Computed values

Crystal  Space group  System  Functional  Remark  Result  measured
tetragonal Sn₂CdBeP₄  No. 82  -  derived from AMSET without the carriers' screening of phonons (r2SCAN's bands fitted to HSE06's, with spin-orbit coupling), and from the phonons' Boltzmann equation (r2SCAN)  -  maximum p-type thermoelectric figure of merit at 600 K (κ_L scaled from 300 K) 0.198  -
orthorhombic W₃Ti  No. 71  (012) slab  r²SCAN  -  γ_surf 3.51 J/m^2  -
HgZnSeS  R3m  -  strained cells' levels (r2SCAN, without spin-orbit coupling)  -  electron deformation potential 5.2 eV  -
defect chalcopyrite In₂HgTe₄  -  wavelength: 670, thickness: 2500, diameter: 30, bias: 5, gap: HSE06, bands: semilocal, hole mobility: 15, shift: 0.8  a photodiode's simulation (drift-diffusion from r2SCAN+rVV10 and HSE06, with an input set by hand)  with an input set by hand  bandwidth (BW) as a photodiode 1.13 GHz; QE (λ = 670 nm) 61 %; efficiency-bandwidth product 0.69 GHz; photocurrent density at saturation 319.5 A/cm²  -
orthorhombic ordered Mg₀.₇₅Cd₀.₂₅Se  No. 31  -  r2SCAN+rVV10  -  net magnetic moment μ 0.00 μ_B/atom  -
Cr3Rh7  C2/m  (31-1) surface  r²SCAN  -  γ_surf 2.49 J/m^2  -
monoclinic tetraboron carbide  No. 8  -  HSE  -  a-axis lattice thermal conductivity at 300 K (BTE, HSE06) 168.09 W/m·K; BTE-calculated LTC along the b axis at 300 K using HSE06 173.60 W/m·K; κ_L along c at 300 K (HSE06, phonon BTE) 171.93 W/m·K; MFP below which phonons contribute 50% of κ_lat at 300 K (HSE06, BTE) 458.2 nm; isotopically pure mean κ_L at 300 K (HSE06, BTE) 201.87 W/m·K; four-phonon scattering fraction for heat-carrying phonons at 300 K (BTE, HSE06) 0.9 %  B4C (R-3m): thermal conductivity = 28 W/(m K) (ceramic, 293 K, dense), thermal conductivity = 29.6 W/(m K) (polycrystal, 298 K, laser flash)
spinel disodium tungstate  -  -  r²SCAN  -  phonon thermal conductivity κ_ph in the direction where it is highest, from the Boltzmann equation with r2SCAN at 300 K 2.43 W/m·K  -
orthorhombic dinickel germanide  No. 62  -  r²SCAN  -  rigidity modulus 48 GPa; E-modulus 134 GPa  -
monoclinic Ta₂CoZn₂O₈  No. 15  -  HSE  -  theoretical band-gap energy 4.14 eV  -
orthorhombic Pt₃TiSc₂  No. 71  (110) slab  r²SCAN  -  electron work function 3.80 eV  -
tetragonal BeCu₂SiTe₄  No. 121  -  strained cells' stresses (r2SCAN)  -  longitudinal elastic constant c_l (input to AMSET) 101 GPa  -
trigonal MnCu₂Se₄  No. 164  -  r²SCAN  -  volume per atom 20.9 Å^3/atom  -
orthorhombic SnAu₂BaS₄  No. 20  (001) slab  r2SCAN+rVV10  -  γ_surf 0.51 J/m^2  -
Ba6IrPd2  Pnnm  -  r²SCAN  -  mass density 5.13 g/cm3; E_hull (compound itself excluded from the hull) 17 meV atom⁻¹; crystal binding energy relative to isolated atoms 3.43 eV atom⁻¹; Fermi-level density of states 0.64 per eV per atom  -
orthorhombic AlInMnS₄  No. 62  -  r²SCAN  -  E_form -1.05 eV atom⁻¹  -
tetragonal ZrHf₂Ge₂  No. 127  -  r2SCAN, harmonic  -  maximum phonon frequency (r2SCAN) 249 1/cm; ω_min at cell-doubling q-points (r2SCAN, negative if imaginary) 61 1/cm; upper-to-lower edge frequency ratio of the lowest phonon band gap (r2SCAN, 1 if no gap) 1; harmonic vibrational heat capacity per unit volume at 298 K calculated with r2SCAN 2.068 MJ/(m³·K)  -
monoclinic Ti₄ON  No. 10  (101̄) slab  r²SCAN  -  electron work function 3.51 eV  -
rhombohedral caesium dichloroiodide  No. 166  -  optB86b-vdW  -  volume per atom 34.5 Å^3/atom  volume = 35.27 Å³/atom (diffraction)
monoclinic CrMn₂O₄  No. 15  -  r²SCAN  -  E_form -2.22 eV atom⁻¹  -
monoclinic V₃Sc₂O₈  No. 12  (110) slab  r²SCAN  -  γ_surf 1.28 J/m^2  -
rhombohedral La₂SeF₄  No. 166  -  DD-RSH-CAM with spin-orbit coupling  -  theoretical lowest direct band-to-band transition energy minus band gap in DD-RSH-CAM 0.00 eV  -
hexagonal Rh₃Y  No. 194  (112̄2) slab  r²SCAN  -  electron work function 4.02 eV  -
monoclinic silver fluorosilicate  No. 12  -  r²SCAN  -  mass density 5.08 g/cm3; E_hull (compound itself excluded from the hull) -45 meV atom⁻¹; crystal binding energy relative to isolated atoms 4.18 eV atom⁻¹  -